Calculated properties

Task: estimate the PBE+D3(BJ) result for Hf3Se4Te2 in P-3m1.
Answer: cell volume per atom 25.6 Å³/atom

Q: What does PBEsol give for CuMnSb in I-4m2 (-1% uniaxial strain along [001])?
A: The cell volume per atom is 17.8 Å³/atom.

Task: estimate the PBE result for Ga4AlAsPSb3 in P1 (P1-ordered, unlike-pair fraction 60%).
Answer: cell volume per atom 26.6 Å³/atom

Experimentally, unstrained Sr2CuO3 (Immm) has a volume of 14.54 Å³/atom (diffraction).
Q: What does PET-OMat-S (machine-learned potential) give for Sr2CuO3 in Immm (ε_biax = +1.5% in the (001) plane)?
A: The cell volume per atom is 15.2 Å³/atom.

Task: estimate the PBEsol result for In2O in Pn-3m.
Answer: cell volume per atom 21.0 Å³/atom

Q: What does LDA give for ordered InP0.5Sb0.5 in P3m1 (ε_biax = -1% in the (0001) plane)?
A: The cell volume per atom is 28.6 Å³/atom.

In experiments on unstrained BN (F-43m), the volume is 5.91 Å³/atom (diffraction).
Task: estimate the PBE result for w-BN (uniaxial strain ∥ [11-20]: -0.8%).
Answer: cell volume per atom 5.9 Å³/atom

Task: estimate the PBE result for YNbN2S in P-6m2.
Answer: cell volume per atom 15.0 Å³/atom

Task: estimate the PBEsol result for Ba2TiNbO6 in P4/mmm.
Answer: cell volume per atom 13.0 Å³/atom

Task: estimate the RPBE result for LaYAl2O6 in P4/mmm.
Answer: cell volume per atom 10.9 Å³/atom

When CuInO2 (R-3m) is measured, the volume is 13.60 Å³/atom (diffraction).
Q: What does r2SCAN give for delafossite CuInO2 in R-3m?
A: The cell volume per atom is 13.7 Å³/atom.

Task: estimate the PBE+D3(BJ) result for NbSTe in P-3m1 (P3m1-ordered, unlike-pair fraction 25%).
Answer: cell volume per atom 21.9 Å³/atom

Task: estimate the PBE+D3(BJ) result for 1T-SnS2 (ε_biax = +0.5% in the (0001) plane).
Answer: cell volume per atom 22.6 Å³/atom

Experiment gives unstrained SrCo2P2 (I4/mmm) a volume of 16.71 Å³/atom (diffraction).
Q: What does PBEsol give for SrCo2P2 in I4/mmm (-0.8% uniaxial strain along [001])?
A: The cell volume per atom is 15.8 Å³/atom.

Task: estimate the PET-MAD-S 1.6 (machine-learned potential) result for Sn2Si in Imma (uniaxial strain ∥ [010]: +1%).
Answer: cell volume per atom 29.8 Å³/atom

Task: estimate the PBE result for InBP2 in R3m (ε_biax = +1.5% in the (10-10) plane).
Answer: cell volume per atom 18.9 Å³/atom

Q: What does LDA give for ordered Ga0.25Al0.75N in P3m1?
A: The cell volume per atom is 10.6 Å³/atom.

Q: What does r2SCAN+D3(BJ) give for BiNbC2 in P63mc?
A: The cell volume per atom is 19.1 Å³/atom.

In the lab, HfN (Fm-3m) shows a volume of 11.53 Å³/atom (diffraction).
Q: What does RPBE give for rock-salt HfN?
A: The cell volume per atom is 12.0 Å³/atom.

Q: What does LDA give for LiSbTe2 in Pnnm?
A: The cell volume per atom is 27.8 Å³/atom.

Q: What does PBE+D3(BJ) give for LiLaO2 in P4/mmm?
A: The cell volume per atom is 12.7 Å³/atom.

Q: What does PBE give for GeBiSbTe4 in P2/m (ε_biax = +1% in the (100) plane)?
A: The cell volume per atom is 31.6 Å³/atom.

Q: What does PET-MAD-S 1.6 (machine-learned potential) give for Ta2NbN3 in Imm2 (-0.75% uniaxial strain along [010])?
A: The cell volume per atom is 10.7 Å³/atom.

Q: What does r2SCAN+rVV10 give for PbCdTe2 in P-6m2?
A: The cell volume per atom is 41.4 Å³/atom.

Q: What does revPBE+D3(BJ) give for PbGe3 in P3m1?
A: The cell volume per atom is 27.6 Å³/atom.

Q: What does MACE-MPA-0 (machine-learned potential) give for B20 CoSi in P213?
A: The cell volume per atom is 10.7 Å³/atom.

Q: What does MACE-MPA-0 (machine-learned potential) give for ScGa2AlO6 in R3 (ε_biax = -2.25% in the (0001) plane)?
A: The cell volume per atom is 9.8 Å³/atom.

Q: What does r2SCAN give for MgB2C2 in Pnnm?
A: The cell volume per atom is 9.2 Å³/atom.

Q: What does PBE+D4 give for Cs2Rb2Cl3Br in P4mm?
A: The cell volume per atom is 35.2 Å³/atom.

Task: estimate the PET-OMat-S (machine-learned potential) result for HfSiC2 in P63mc.
Answer: cell volume per atom 13.4 Å³/atom

Q: What does rSCAN give for Hf2Zr2NbN5 in R-3m?
A: The cell volume per atom is 11.5 Å³/atom.

Q: What does rVV10 give for NiPS3 in C2/m?
A: The cell volume per atom is 18.9 Å³/atom.